HISS predicts that trigonal TiNbP₂ (space group P-3m1) has a cell volume per atom of 15.4 Å3/atom.

MACE-MPA-0 (machine-learned potential) predicts that trigonal Cr₂MoVN₄ (space group P3m1) ((0001)-plane biaxial strain: +0.8%) has a cell volume per atom of 9.1 Å3/atom.

GGA-PBEsol gives orthorhombic W₂Ru (space group Cmmm) a cell volume per atom of 15.1 Å3/atom.

vdW-DF predicts that Hg2Zn2Se3Te (space group C2) has a cell volume per atom of 30.5 Å3/atom.

SevenNet-0 (machine-learned potential) predicts that tetragonal FePtNi₂ (space group P4/mmm) has a cell volume per atom of 12.4 Å3/atom.

vdW-DF2 gives orthorhombic sodium aurate (space group Cmcm) a cell volume per atom of 15.9 Å3/atom.

BLYP predicts that monoclinic ordered Mg₀.₂₅Cd₀.₅Hg₀.₂₅S₀.₅Se₀.₅ (space group Pm) has a cell volume per atom of 28.9 Å3/atom.

PET-MAD-S 1.6 (machine-learned potential) gives monoclinic ordered Rb₀.₂₅K₀.₅Na₀.₂₅Br (space group P2/m) a cell volume per atom of 35.0 Å3/atom.

r²SCAN predicts that orthorhombic Ta₂NbWRu₂ (space group Cmmm) has a cell volume per atom of 16.1 Å3/atom.

MACE-MPA-0 (machine-learned potential) predicts that BaRh2Sb (space group R-3m) has a cell volume per atom of 25.7 Å3/atom.

SevenNet-l3i5 (machine-learned potential) predicts that hexagonal ordered Hf₁.₅Ti₀.₅CN (space group P-6m2) has a cell volume per atom of 11.8 Å3/atom.

r²SCAN gives monoclinic Cu₂CdSiSTe₂Se (space group Cm) a cell volume per atom of 24.2 Å3/atom.

GGA-PBEsol gives cubic cadmium telluride a cell volume per atom of 34.4 Å3/atom. Experimentally, CdTe (F-43m) has a volume of 34.01 Å³/atom (diffraction).

r2SCAN+D3(BJ)-ATM+SOC gives orthorhombic ordered Ta₀.₅Nb₁.₅Au (space group Amm2) a cell volume per atom of 17.4 Å3/atom.

AFQMC predicts that zinc-blende boron phosphide has a cell volume per atom of 11.6 Å3/atom. Experiment gives BP (F-43m) a volume of 11.68 Å³/atom (diffraction).

r2SCAN+rVV10 gives orthorhombic NiCuAl (space group Imm2) a cell volume per atom of 11.7 Å3/atom.

vdW-DF2 gives orthorhombic gold difluoride (space group Cmce) (uniaxial [001] strain of -1%) a cell volume per atom of 15.9 Å3/atom.

r²SCAN gives hexagonal cadmium sulphide ((11-20)-plane biaxial strain: +0.5%) a cell volume per atom of 25.6 Å3/atom. When unstrained CdS (P63mc) is measured, the volume is 25.12 Å³/atom (diffraction).

HSE predicts that tetragonal AgGeP₂ (space group I-42d) has a cell volume per atom of 21.2 Å3/atom.

HSE gives Ta3Tl (space group P4/mmm) (at 4.5 GPa) a cell volume per atom of 18.4 Å3/atom.

MACE-MPA-0+D3(BJ) (machine-learned potential) gives orthorhombic ordered RbLiZn₀.₅Cd₀.₅Se₂ (space group C222) a cell volume per atom of 25.1 Å3/atom.

HSEsol predicts that rhombohedral CuScAl₄O₈ (space group R3m) has a cell volume per atom of 9.6 Å3/atom.

r²SCAN gives AgPS3 (space group Immm) a cell volume per atom of 24.6 Å3/atom. Measurements on AgPS3 (C2/m) find a volume of 21.13 Å³/atom (diffraction).

HSE12s gives Cr3Si-type V₃Ge a cell volume per atom of 13.0 Å3/atom. In experiments on it, the volume is 13.48 Å³/atom (diffraction).